Benchmark for C2H6TeI2 (C2/c)

Volume. Calculations give 18.15 Å³/atom with r2SCAN+rVV10 and 19.8 Å³/atom with r²SCAN. Measurements give 18.22 Å³/atom (120 K, diffraction).